r²SCAN gives SnGeO4 [Cm, no. 8] (remark: doubtful: two programs disagree under PBEsol) an effective mass of electrons of 0.24 m_e.
MACE-MPA-0 (machine-learned potential) predicts that Sn7SSe4Te2 [R-3m, no. 166] has a K_0 of 45 GPa.
r2SCAN+rVV10 gives Mo4SeTe7 [P3m1, no. 156] (under biaxial strain of -3.6% in the (0001) plane) (remark: doubtful: two programs disagree under rev-vdW-DF2) a hole effective mass m_h* harmonically averaged over directions of 0.969 m_e.
MEAM (force field) gives Pt4Ni5 [I4/mmm, no. 139] (under biaxial strain of +0.8% in the (001) plane) a volume per atom of 12.9 A^3/atom.
PBEsol gives Ga2AlN2As [P3m1, no. 156] a volume per atom of 14.2 A^3/atom.
r2SCAN+rVV10 gives C8H7Cl4N2O2 [P21/m, no. 11] (at 3 gigapascals) a calculated band gap of 0.00 eV.
r²SCAN gives Pb3Te4 [C2/m, no. 12] a volume per atom of 36.5 A^3/atom.
r2SCAN+rVV10 gives PbB2O3F2 [P31m, no. 157] a volume per atom of 10.2 A^3/atom.
Measurements on C2H2N6O4 (P21/c) at ambient pressure find a volume of 11.47 Å³/atom (293 K, diffraction). rVV10 predicts that C2H2N6O4 [P21/c, no. 14] (at 1.5 gigapascals) has a volume per atom of 10.1 A^3/atom.
PBEsol gives V8Ru3Pd [P4/mmm, no. 123] (remark: without LO-TO splitting) a highest phonon wavenumber at q = 0 (without LO–TO splitting) of 348 cm^-1.
HSE06 predicts that CaPbTe2 [P4/mmm] (on the lattice of CaSnTe2) has a K_0 of 48 GPa.
Experiment gives unstrained PtFe (P4/mmm) a volume of 13.70 Å³/atom (diffraction). optB88-vdW gives L10 PtFe [P4/mmm, no. 123] (under biaxial strain of +0.8% in the (001) plane) (remark: not the ground state) a volume per atom of 14.1 A^3/atom.
PBEsol predicts that SbBi3 [Im-3m] has a mean density of states in a window of roughly ±0.2 eV centred on E_F of 0.547 states/eV per atom.
PET-OMat-S (machine-learned potential) predicts that MnFeHfGa2 [I-4m2, no. 119] has a lowest zone-center optical phonon frequency (negative if imaginary) of 80.69 cm^-1.
In the lab, unstrained ScVO4 (I41/amd) shows an optical gap of 3.49 eV (77 K, lowest band of the luminescence excitation spectrum). HSE06 predicts that scheelite-type scandium vanadate (uniaxial [110] strain of -0.8%) has a calculated E_g (direct) of 4.042 eV, an energy difference ΔE with respect to the unstrained lattice of 0.291 meV per atom and a uniaxial normal stress (compression negative) of -0.974 GPa.
LDA gives D022 NbPd3 [I4/mmm, no. 139] (under biaxial strain of -2.4% in the (001) plane) (remark: doubtful: the average over energy may be far from the value at the Fermi level itself, and can even change the other way) a mean density of states in a window of roughly ±0.2 eV centred on E_F of 0.469 states/eV per atom.
HSE06 predicts that KBa2O6Br [R-3] has a volume per atom of 15.1 A^3/atom.
MACE-MPA-0 (machine-learned potential) gives Ni6In2BiSb [P-6m2, no. 187] a K_0 of 107 GPa.
PET-OMat-S (machine-learned potential) predicts that ScB6As7 [R3, no. 146] has a K_0 of 104 GPa.
DSH predicts that KSeO4 [P-1, no. 2] (uniaxial [100] strain of +1.5%) has a calculated band gap of 9.14 eV.
LDA predicts that FeSi-type PtAl has a mean density of states in a window of roughly ±0.2 eV centred on E_F of 0.208 states/eV per atom.
SevenNet-0 (machine-learned potential) predicts that Hf2VWNi2Si6 [Cm, no. 8] (remark: doubtful: it relaxed to a cell whose proportions differ from the given one's by over 8%) has a formation energy from the elements of -0.48 eV atom⁻¹.
TPSS predicts that Ga3Al2As5 [I-4m2] (+1.5% uniaxial strain along [100]) has an effective mass of electrons of 0.06 m_e.
rev-vdW-DF2 gives L10 AuCu [P4/mmm, no. 123] (uniaxial [110] strain of +1.6%) a mean density of states in a window of roughly ±0.2 eV centred on E_F of 0.311 states/eV per atom, an energy difference ΔE with respect to the unstrained lattice of 0.854 meV per atom and a uniaxial normal stress (compression negative) of 0.931 GPa.